Computed values

[DFT (PBEsol)] AlB2-type MgB2 [P6/mmm]: elastic constant C13 = 35.84 GPa, elastic constant C33 = 270.0 GPa, elastic constant C44 = 77.68 GPa, Poisson's ratio (Hill average) = 0.181, longitudinal speed of sound in a polycrystal = 10.88 km/s, transverse speed of sound in a polycrystal = 6.789 km/s; vs measured: Poisson's ratio = 0.183 (ceramic, resonant ultrasound spectroscopy)
[HISS] wurtz-stannite AgCd2GaSe4 [Pmn21]: volume = 26.6 Å³/atom
[EAM (force field)] Ni7Al [#139]: elastic constant C44 = 126.2 GPa, Poisson's ratio (Hill average) = 0.317, longitudinal speed of sound in a polycrystal = 5.759 km/s, transverse speed of sound in a polycrystal = 2.979 km/s, elastic Debye temperature = 447.1 K
[mTASK] hexagonal Gd2O2S: net moment = 2.80 μB/atom
[r2SCAN meta-GGA] LuNiSiN [P4/nmm]: phonon-limited resistivity at 300 K = 26.6 μΩ cm
[PET-OMat-S (machine-learned potential)] La2GaCoO6 [R-3], on the lattice of La2InGaO6: lowest optical phonon at the zone centre (negative if imaginary) = -32.32 cm⁻¹
[MACE-MPA-0 (machine-learned potential)] In2PbI4 [#12] (remark: without LO-TO splitting): top optical phonon = 86 cm-1
[rVV10] HfRuI6 [#162], -1.5% biaxial strain parallel to (0001) (remark: without LO-TO splitting): top optical phonon = 188 cm-1